Q: What does r²SCAN give for Al₇Ag in #123?
A: The atomic volume is 16 Å3/atom.

Task: estimate the PBEsol result for InV₂Hf₃ in #65.
Answer: heat of formation 0.1 eV atom⁻¹

Task: estimate the PET-MAD-S 1.6 (machine-learned potential) result for MoWGeSi₃ in #38.
Answer: incompressibility 191 GPa

Task: estimate the r2SCAN+D3(BJ) result for InBi₃S₆ in #160.
Answer: heat of formation -0.6 eV atom⁻¹

Q: What does PET-OMat-S (machine-learned potential) give for SnRuLu in #129?
A: The heat of formation is -0.5 eV atom⁻¹.

Q: What does RPA@r2SCAN give for VGaO₄ in #216?
A: The heat of formation is -2.1 eV atom⁻¹.

In experiments on CdCsCl3 (P63/mmc), the optical gap is 4.75 eV (optical absorption).
Q: What does HSE06 give for cubic CdCsCl₃?
A: The theoretical minimum direct energy gap is 3.439 eV.

Q: What does SOGGA give for Al₅P₃O₃ in #25?
A: The theoretical minimum direct energy gap is 0.488 eV.

Task: estimate the PBE0 result for BrCl in #63 ((100) in-plane biaxial strain of -0.5%).
Answer: theoretical minimum direct energy gap 4.082 eV

Task: estimate the OFR2 result for Ga2AlAsSb2 in I-4m2.
Answer: heat of formation 0.0 eV atom⁻¹

Task: estimate the PET-OMAD-S (machine-learned potential) result for NbNaS₂ in #194 (remark: without LO-TO splitting).
Answer: highest phonon wavenumber at q = 0 (without LO–TO splitting) 398 cm⁻¹

Q: What does optB88-vdW give for Cu₂SrSiAs in #107?
A: The heat of formation is -0.5 eV atom⁻¹.

Task: estimate the HSE06+D3(BJ) result for 3R-NbS2 in R3m (+1% biaxial strain in the (0001) plane).
Answer: lowest optical phonon frequency at Γ (imaginary shown as negative) 233.2 cm⁻¹

Task: estimate the PET-OMAD-S (machine-learned potential) result for PbMgK₂Te₄ in #121.
Answer: atomic volume 33 Å3/atom

Q: What does r2SCANh give for Cu₂AuPSe₄ in #121 (same cell size and shape as AgCu₂PSe₄)?
A: The theoretical minimum direct energy gap is 0.699 eV.

Experiment gives Ir (Fm-3m) a volume of 14.15 Å³/atom (diffraction).
Q: What does MEAM (force field) give for Ir in #166?
A: The atomic volume is 14 Å3/atom.

Q: What does r²SCAN give for AgPN₂ in #122?
A: The density ρ is 6.306 g cm⁻³, the average nearest-neighbor distance ⟨dNN⟩ is 1.828 angstrom, the a-axis length is 4.862 angstrom, the cell parameter along the c axis is 7.434 angstrom and the avg. NN distance at the Ag site (4 neighbors) is 2.397 angstrom.

Q: What does GFN1-xTB (tight binding) give for Ti₅TaC₃ in #157?
A: The Voigt–Reuss–Hill shear modulus is 108.5 GPa, the Young's modulus E in the Hill approximation is 277.1 GPa, the elastic stiffness constant C11 is 366.6 GPa, the elastic stiffness constant C12 is 111.8 GPa, the elastic stiffness constant C13 is 131.4 GPa and the elastic stiffness constant C33 is 385.4 GPa.

Task: estimate the SevenNet-l3i5 (machine-learned potential) result for TaTiC in #160.
Answer: lowest optical phonon frequency at Γ (imaginary shown as negative) 181.9 cm⁻¹

Task: estimate the PBEsol result for PbInTi₆ in #200.
Answer: density of electronic states g(E) within roughly 0.2 eV on either side of the Fermi level 1.553 states/eV per atom, Voigt–Reuss–Hill shear modulus 44.60 GPa, Young's modulus E in the Hill approximation 118.9 GPa, elastic stiffness constant C11 210.0 GPa, elastic stiffness constant C12 72.46 GPa and elastic stiffness constant C44 33.15 GPa

Task: estimate the GAM result for Bi₂LuNaO₆ in #146 (remark: doubtful).
Answer: ε∞ (isotropic average) 6.240 and mean long-wavelength refractive index 2.498

Task: estimate the r2SCAN0+SOC result for Hg7S3SeTe3 in R3m (on the lattice of Cd7S3SeTe3) (remark: doubtful: the k-mesh, or the interpolation on it, may be too coarse).
Answer: theoretical electronic band gap 0.4 eV

Task: estimate the r²SCAN result for K2AuBr2Cl2 in Cmmm (-1.5% biaxial strain in the (001) plane).
Answer: atomic volume 31 Å3/atom

Task: estimate the PBEsol result for TiCu4Al3 in I4/mmm.
Answer: incompressibility 135 GPa

Task: estimate the r²SCAN result for Mn₂LuGe₂ in #69.
Answer: net spin moment 1.4 μB/atom

Task: estimate the N12-SX result for CsKLiBi in R3m.
Answer: theoretical electronic band gap 0.2 eV

Measurements on NbKO3 (Amm2) find a static permittivity of 700 (293 K, approximate value).
Task: estimate the r2SCAN+D3(BJ) result for NbKO₃ in #148.
Answer: static k value 11

Q: What does PET-OMat-S (machine-learned potential) give for SiGeN₂O in #1 ((001) in-plane biaxial strain of +0.75%)?
A: The lowest optical phonon frequency at Γ (imaginary shown as negative) is 147.7 cm⁻¹.

Q: What does rev-vdW-DF2 give for Ti3C2 in P-3m1?
A: The density of electronic states g(E) within roughly 0.2 eV on either side of the Fermi level is 0.651 states/eV per atom.

Task: estimate the r²SCAN result for YFrS₂ in #194.
Answer: lowest optical phonon frequency at Γ (imaginary shown as negative) 35.94 cm⁻¹, ε∞ (isotropic average) 4.722, mean long-wavelength refractive index 2.173 and ne − no -0.080

Q: What does vdW-DF-C09 give for VSnS₄ in #10?
A: The net spin moment is 0.1 μB/atom.

Q: What does HSE06 give for NiSiGe in #31?
A: The incompressibility is 130 GPa.